tetragonal LaBiOSe2 (P4/nmm) was studied in r2SCAN+rVV10, where its energy separation between the two highest valence bands equals 0.00 eV.
In the lab, KV3O8 (P21/m) shows a smallest direct gap of 2.23 eV (powder, diffuse reflectance). Within GW (G₀W₀@r2SCAN), monoclinic potassium trivanadate (KV3O8) (P2_1/m) is found to have a computed smallest direct gap of 3.80 eV, a spectral weight of the quasiparticle peak at the VBM of 0.71 and a QP weight at the CBM of 0.72.
tetragonal ScNi15Ge4 (P4/mmm) was studied in r²SCAN, where its density of states at the Fermi level equals 0.60 per eV per atom.
Within r²SCAN, tetragonal CaLa2Pt4Ge3 (P-4m2) is found to have an unsigned quadrupole coupling constant (QCC) of La of 34.7 MHz and a max. NQR freq. (La) of 7.13 MHz.